When NaLiGa2Se4 (C222_1) is calculated with DFT (PBEsol), the cell parameter a is 9.190 angstrom, the lattice parameter b is 9.649 angstrom, the c is 9.190 angstrom, the density is 3.956 g/cm³, the nearest-neighbor distance averaged over all atoms is 2.462 angstrom and the smallest first-neighbour distance of lithium is 2.556 angstrom.
When ZrBr4 (P2/c) ((001) biaxial strain, ε = +3%) is calculated with r²SCAN+D3(BJ), the cell parameter a is 6.902 angstrom, the lattice parameter b is 8.037 angstrom, the c is 6.536 angstrom, the density is 4.009 g/cm³, the nearest-neighbor distance averaged over all atoms is 2.551 angstrom and the smallest first-neighbour distance of bromine is 2.481 angstrom. Experimentally, unstrained ZrBr4 (Pa-3) has a density of 3.98 g/cm³.
When CdMn2SiO6 (P-3m1) is calculated with DFT (PBEsol) (remark: not the ground state), the cell parameter a is 3.443 angstrom, the c is 10.57 angstrom, the density is 5.297 g/cm³ and the nearest-neighbor distance averaged over all atoms is 1.884 angstrom.
We ran DFT (PBEsol) on Zr2GeSiS2 (P-4m2) ((001) biaxial strain, ε = +1.6%) and found that its cell parameter a is 3.617 angstrom, its c is 7.923 angstrom, its density is 5.564 g/cm³, its nearest-neighbor distance averaged over all atoms is 2.644 angstrom, its smallest first-neighbour distance of germanium is 2.558 angstrom and its first-shell Ge bond distance (max.) is 2.830 angstrom.
We ran DFT (PBE) on Sr3MgNb2O9 (P-3m1) and found that its cell parameter a is 5.705 angstrom, its c is 7.004 angstrom, its density is 5.190 g/cm³, its nearest-neighbor distance averaged over all atoms is 2.145 angstrom, its smallest first-neighbour distance of strontium is 2.840 angstrom and its first-shell Sr bond distance (max.) is 2.889 angstrom. Experimentally, Sr3MgNb2O9 (P-3m1) has a = 5.681, c = 6.942 Å (powder X-ray diffraction) and a density of 5.378 g/cm³ (hexagonal perovskite, ceramic, X-ray density).
When Mn3CuAu2Sn2 (Amm2) (+2% [100] uniaxial strain) is calculated with DFT (PBE), the cell parameter a is 4.594 angstrom, the lattice parameter b is 5.910 angstrom, the c is 10.09 angstrom, the density is 10.42 g/cm³, the nearest-neighbor distance averaged over all atoms is 2.821 angstrom and the smallest first-neighbour distance of gold is 2.809 angstrom.
When Li2TaSbO6 (P4/m) is calculated with DFT (PBE), the cell parameter a is 5.413 angstrom, the c is 3.945 angstrom, the density is 5.927 g/cm³, the nearest-neighbor distance averaged over all atoms is 2.064 angstrom, the smallest first-neighbour distance of oxygen is 1.972 angstrom and the first-shell O bond distance (max.) is 1.993 angstrom.
When NaCo2BiO4 (P4/nmm) is calculated with PBE+U, the cell parameter a is 7.488 angstrom and the c is 4.272 angstrom.
When InAl5P6 (Cm) (-3% [010] uniaxial strain) is calculated with DFT (PBE), the cell parameter a is 20.66 angstrom, the lattice parameter b is 3.819 angstrom, the c is 6.492 angstrom, the density is 2.823 g/cm³, the nearest-neighbor distance averaged over all atoms is 2.380 angstrom and the smallest first-neighbour distance of indium is 2.508 angstrom.
When Ga2In3AlN6 (Amm2) is calculated with DFT (PBEsol), the cell parameter a is 4.457 angstrom, the lattice parameter b is 4.468 angstrom, the c is 13.19 angstrom, the density is 7.521 g/cm³ and the nearest-neighbor distance averaged over all atoms is 2.106 angstrom.
When GaAlP2 (P-4m2) ((001) biaxial strain, ε = -0.5%) is calculated with DFT (PBE), the cell parameter a is 3.876 angstrom, the c is 5.524 angstrom, the density is 3.174 g/cm³, the nearest-neighbor distance averaged over all atoms is 2.378 angstrom, the smallest first-neighbour distance of phosphorus is 2.376 angstrom and the first-shell P bond distance (max.) is 2.383 angstrom.
When C15 CaAl2 (Fd-3m) is calculated with DFT (PBEsol), the cell parameter a is 7.949 angstrom, the density is 2.487 g/cm³, the nearest-neighbor distance averaged over all atoms is 2.972 angstrom, the smallest first-neighbour distance of aluminum is 2.810 angstrom and the first-shell Al bond distance (max.) is 2.810 angstrom. Measurements on CaAl2 (Fd-3m) find a = 8.02 Å (C15 Laves) and a density of 2.405 g/cm³ (X-ray density).
We ran DFT (PBE) on FePd (R-3m) and found that its cell parameter a is 2.716 angstrom, its c is 13.07 angstrom, its density is 9.684 g/cm³ and its nearest-neighbor distance averaged over all atoms is 2.684 angstrom.
We ran DFT (PBEsol) on Ti (Fm-3m) and found that its cell parameter a is 4.052 angstrom, its density is 4.780 g/cm³ and its nearest-neighbor distance averaged over all atoms is 2.865 angstrom. Experiment gives Ti (fcc, Fm-3m) a = 4.02 Å (film, nanostructure, nanocrystalline, initial growth stage, ion-beam sputtered). Experiment gives Ti (α (hcp), P63/mmc) a density of 4.54 g/cm³ (293 K).
We ran DFT (PBEsol) on Ag5CuSn2 (Pm) (-1% [001] uniaxial strain) and found that its cell parameter a is 5.068 angstrom, its lattice parameter b is 4.718 angstrom, its c is 5.831 angstrom, its density is 10.01 g/cm³, its nearest-neighbor distance averaged over all atoms is 2.847 angstrom and its smallest first-neighbour distance of silver is 2.812 angstrom.
We ran PBE+D3(BJ) on TaWSe4 (P-3m1) (-0.8% uniaxial strain along [1-100]) and found that its cell parameter a is 3.335 angstrom, its c is 25.44 angstrom, its density is 9.180 g/cm³, its nearest-neighbor distance averaged over all atoms is 2.559 angstrom, its smallest first-neighbour distance of tungsten is 2.543 angstrom and its first-shell W bond distance (max.) is 2.550 angstrom. Experiment gives unstrained W0.50Ta0.50Se2 (alloy, CdCl2 type, R-3m) a density of 8.999 g/cm³ (powder, X-ray density).
When CeNi4Si (Cmmm) is calculated with DFT (PBE), the cell parameter a is 5.080 angstrom, the lattice parameter b is 8.156 angstrom, the c is 4.026 angstrom, the density is 8.023 g/cm³, the nearest-neighbor distance averaged over all atoms is 2.463 angstrom and the smallest first-neighbour distance of cerium is 2.766 angstrom.
When Ba2HfReO6 (P4/mmm) is calculated with DFT (PBE), the cell parameter a is 4.109 angstrom, the c is 8.349 angstrom, the density is 8.664 g/cm³, the nearest-neighbor distance averaged over all atoms is 2.224 angstrom, the smallest first-neighbour distance of oxygen is 2.053 angstrom and the first-shell O bond distance (max.) is 2.122 angstrom.
We ran PBE+U on FeCrVO6 (P42nm) and found that its cell parameter a is 4.554 angstrom and its c is 8.874 angstrom.
When Cu2ZnSnO4 (P4mm) (at 2 GPa) is calculated with r²SCAN+D3(BJ), the cell parameter a is 3.808 angstrom, the c is 7.112 angstrom, the density is 6.041 g/cm³, the nearest-neighbor distance averaged over all atoms is 1.976 angstrom, the smallest first-neighbour distance of zinc is 1.983 angstrom and the first-shell Zn bond distance (max.) is 1.983 angstrom.
We ran DFT (PBE) on rutile MoO2 and found that its cell parameter a is 4.668 angstrom, its c is 3.196 angstrom, its density is 6.100 g/cm³ and its nearest-neighbor distance averaged over all atoms is 2.013 angstrom. In the lab, it shows a = 4.847, c = 2.814 Å (diffraction). In the lab, MoO2 (distorted rutile, P21/c) shows a density of 6.47 g/cm³.
When Ge4SSeTe2 (C2/m) is calculated with DFT (PBE), the cell parameter a is 13.51 angstrom, the lattice parameter b is 4.094 angstrom, the c is 7.089 angstrom, the density is 5.648 g/cm³, the nearest-neighbor distance averaged over all atoms is 2.832 angstrom and the conventional-cell β is 100.1 deg.
When K2Ni3SiAs4 (C222) is calculated with DFT (PBE), the cell parameter a is 5.249 angstrom, the lattice parameter b is 14.90 angstrom and the c is 5.248 angstrom.
When La2TiBiO6 (R3) is calculated with DFT (PBEsol), the cell parameter a is 5.926 angstrom, the c is 15.48 angstrom, the density is 6.675 g/cm³, the nearest-neighbor distance averaged over all atoms is 2.102 angstrom, the smallest first-neighbour distance of titanium is 1.871 angstrom and the first-shell Ti bond distance (max.) is 1.871 angstrom.